DFT results

Within rSCAN, Lu3O4Br (P4/mmm) is found to have a calculated band gap of 1.6 eV.

rhombohedral Al2 Ga4 In1 P7 (R3m) was studied in SevenNet-0 (machine-learned potential), where its energy of formation equals -0.4 eV per atom.

SnGe11Si2 (R3m) was studied in MACE-MPA-0 (machine-learned potential) (remark: without LO-TO splitting), where its top optical phonon equals 328 cm⁻¹.

monoclinic Ba5 N6 Y1 (C2/m) was studied in DFT (PBEsol) (remark: doubtful), where its lattice constant a equals 6.747 Å, its lattice constant b equals 11.41 Å, its lattice constant c equals 6.769 Å and its β of the conventional cell equals 112.1 °.

Within vdW-DF-C09, rhombohedral As2 S1 Se2 (R-3m) is found to have a mean electron mass of 0.13 electron masses.

Within vdW-DF-C09, Hf3ZrO8 (P-4m2) (-2% biaxial strain in the (001) plane) (remark: doubtful) is found to have a hole mass (harmonic mean over directions) of 1.150 m_e.

Within MACE-MPA-0 (machine-learned potential), cubic Ca1 Sn3 (Pm-3m) is found to have a volume of 27 Å³ per atom. Experiment gives it a volume of 26.49 Å³/atom (diffraction).

Within HSE06 hybrid DFT, orthorhombic Pt1 Sb1 Ta5 V1 (Pmm2) is found to have a net moment of 0.3 μB per atom.

Within PBEsol+DMFT, μ-Nb6Co7 (R-3m) (at p = 20 GPa) is found to have a largest lasting moment of a d shell in the paramagnet of 0.382 μB, a largest instantaneous moment of a d shell of 1.742 μB and a mass enhancement of the quasiparticles of 1.311.

Within DFT (PBEsol), orthorhombic Co2 Rh3 V3 (Immm) (at p = 12 GPa) is found to have a density of states within about 0.2 eV of the Fermi level of 1.102 states/eV per atom, a spin polarisation near the Fermi level of -0.13 % and a largest spin moment on one atom of 0.266 μB.

monoclinic cadmium metatantalate (C2/m) was studied in HSE06+BSE, where its binding energy of the lowest direct exciton equals 0.647 eV and its refractive index at 589 nm with excitons equals 2.147.

Within r2SCAN+D3(BJ), monoclinic Pt1 S6 Ti1 V1 (Cm) (-3% (010) biaxial strain) is found to have a longest distance from Ti to its first shell of neighbours of 2.476 Å and a strain normal to the (010) plane of 1.016 %.

trigonal Fe2 Mn1 (P-3m1) was studied in r2SCAN meta-GGA, where its density of states within about 0.2 eV of the Fermi level equals 0.701 states/eV per atom, its mean Fermi velocity equals 3.526 10⁵ m/s, its spin polarisation near the Fermi level equals -60.12 % and its largest spin moment on one atom equals 3.629 μB.

orthorhombic Pb1 S2 Se2 Zn3 (Pmm2) was studied in PET-MAD-S 1.6 (machine-learned potential), where its volume equals 24 Å³ per atom.

Within PBEsol+DMFT, TiV3S2Se4Te2 (P3m1) is found to have a largest lasting moment of a d shell in the paramagnet of 0.620 μB, a largest instantaneous moment of a d shell of 1.887 μB and a mass enhancement of the quasiparticles of 1.590.

cubic tin diselenide (Pa-3) was studied in r2SCAN+rVV10 (remark: doubtful: it includes the strain energy of another functional's geometry), where its energy of formation equals -0.2 eV per atom. Measurements on SnSe2 (P-3m1) find a formation enthalpy of -124.7 kJ/mol (298 K).

monoclinic Bi1 In1 S2 (C2/m) was studied in DFT (PBEsol), where its calculated band gap equals 0.0 eV.

orthorhombic Mn7 Ni1 (Pmmm) (+3% (001) biaxial strain) was studied in DFT (PBEsol) (remark: doubtful), where its longest distance from Ni to its first shell of neighbours equals 2.546 Å and its strain normal to the (001) plane equals -2.720 %.

Within DFT (PBEsol), monoclinic Co1 Cr1 Li2 O4 (C2/m) is found to have a volume of 8 Å³ per atom.

Within DFT (PBEsol), rhombohedral Al3 Ga2 In1 P6 (R3) is found to have a static permittivity of 12.

Within DFT (PBEsol), trigonal C1 Sc6 (P-31m) (remark: without LO-TO splitting) is found to have a top optical phonon of 443 cm⁻¹.

tetragonal Ga1 Ni2 Ti1 (P4/mmm) (-1.6% (001) biaxial strain) was studied in r2SCAN meta-GGA, where its density of states within about 0.2 eV of the Fermi level equals 0.732 states/eV per atom, its mean Fermi velocity equals 3.316 10⁵ m/s, its energy relative to the unstrained cell equals 4.090 meV/atom and its mean in-plane stress, positive in tension equals -3.033 GPa.

rhombohedral Cu6 Ni1 (R-3m) was studied in GFN1-xTB (tight binding), where its lowest optical phonon at the zone centre (negative if imaginary) equals 57.36 cm⁻¹.

Within DFT (PBEsol), chalcopyrite silver aluminum selenide (I-42d) (uniaxially strained by +0.8% along [110]) is found to have an onset of strong absorption (10 per μm) of 2.659 eV, a reflectance at 589 nm of 26.24 %, a refractive index at 589 nm of 3.083, an extinction coefficient at 589 nm of 0.220, a refractive index at 193 nm of 2.013 and an extinction coefficient at 193 nm of 2.056. Experiment gives unstrained AgAlSe2 (chalcopyrite, I-42d) a refractive index of 2.47.